First-principles data

When MgGeTeO6 in P312 is calculated with HSE06, the computed band-gap energy is 4.8 eV. We ran PBEsol on C4H10F4GeS2 in P21/c (pressurized to 6 GPa) and found that its computed band-gap energy is 4.5 eV. We ran HISS on Ni2AuZn in P4/mmm (pressurized to 2.5 GPa) (remark: doubtful: the cell isn't fully relaxed) and found that its computed band-gap energy is 0.0 eV. When NbAgGe2 in P4/nmm is calculated with HSE03, the computed band-gap energy is 0.0 eV. We ran LDA on MgCd5S6 in C222 and found that its computed band-gap energy is 1.3 eV. When NaLiV2Se3S in C2/m is calculated with HSE06, the computed band-gap energy is 0.7 eV. When K4Ta3NbO12 in Im-3m is calculated with r2SCANh, the computed band-gap energy is 3.2 eV. When Ag2AlFeCl6I2 in P1 (spins alternating (010) planes) is calculated with B1WC, the computed band-gap energy is 2.3 eV. We ran PBEsol+DMFT on La3Fe2N6 in I4/mmm (using the La3V2N6 cell parameters) and found that its computed band-gap energy is 0.0 eV. When Cu2Ag6In in Immm is calculated with HSE06, the computed band-gap energy is 0.0 eV. We ran r2SCAN on Pb3Au2Zn2P4 in P-3m1 and found that its computed band-gap energy is 0.0 eV. We ran PBEsol on Y2CoCuO6 in R-3 (remark: doubtful: so small a gap may close between the k-points) and found that its computed band-gap energy is 0.1 eV. When LiBSe2 in I-42d is calculated with M08-HX, the computed band-gap energy is 4.6 eV. We ran HSE06 on TiMn4In in F-43m (remark: doubtful) and found that its computed band-gap energy is 0.0 eV. We ran B3PW91 on Pb2Mg4SSe5 in P3m1 and found that its computed band-gap energy is 2.1 eV. We ran HSE06 on CdPb3S3Se in R3m (using the MgPb3S3Se cell parameters) and found that its computed band-gap energy is 0.9 eV. We ran PBEsol on CuScS2 in P-4m2 (using the CuInS2 cell parameters) and found that its computed band-gap energy is 1.2 eV. Experiment gives unstrained CuScS2 (P3m1) a band gap of 2.05 eV (powder, diffuse reflection spectroscopy). When PdCo3GeSi3 in R3 is calculated with r2SCAN-L, the computed band-gap energy is 0.0 eV. When ZrTiO4 in P-421m is calculated with evGW0@r2SCAN, the computed band-gap energy is 4.3 eV. When ZrTiO4 (alloy, Pbcn) is measured, the band gap is 3.65 eV (diffuse reflectance at room temperature). When Ga2InPAs2 in P3m1 is calculated with PBEsol+D3 (remark: doubtful: the gap is so narrow that the bands may be crossed or inverted), the computed band-gap energy is 0.1 eV. When ZrCrSi4C6 in Pmm2 (-3% [001] uniaxial strain, lateral dimensions fixed) is calculated with r2SCAN-L, the computed band-gap energy is 0.0 eV. When AlVNb2O8 in Cm (no spin) is calculated with PBEsol+U, the computed band-gap energy is 0.0 eV. We ran HSE06 on SnBr2 in P42/mnm and found that its computed band-gap energy is 2.0 eV. When SnBr2 (Pnma) is measured, the band gap is 3.4 eV (powder, 300 K, diffuse reflectance). We ran r2SCAN on Y4S3O4 in Amm2 (pressurized to 3 GPa) and found that its computed band-gap energy is 2.5 eV. When Sc4SbTe3 in Cmmm is calculated with HSE06, the computed band-gap energy is 0.0 eV. We ran TASK on Pb3CdS2Se2 in R3m ((11-20)-plane biaxial strain: -1.5%) and found that its computed band-gap energy is 1.5 eV. When BiS in P-3m1 is calculated with r2SCAN+D3(BJ), the computed band-gap energy is 0.0 eV. When cubic ReO3 in Pm-3m is calculated with SG4, the computed band-gap energy is 0.0 eV. Experimentally, it has a band gap of 0 eV (a metal, no gap). We ran PBEsol on YGaAl2N4 in C2/m and found that its computed band-gap energy is 1.8 eV. We ran HSE03 on BaSnCu2P2 in P-3m1 and found that its computed band-gap energy is 0.0 eV. We ran LDA on C8H10N2O6 in P1 (under uniaxial strain of -1.2% in the [100] direction) and found that its computed band-gap energy is 2.5 eV. We ran HSE06 on Mg6SnO8 in Fm-3m (-0.75% biaxial strain in the (001) plane) and found that its computed band-gap energy is 5.6 eV.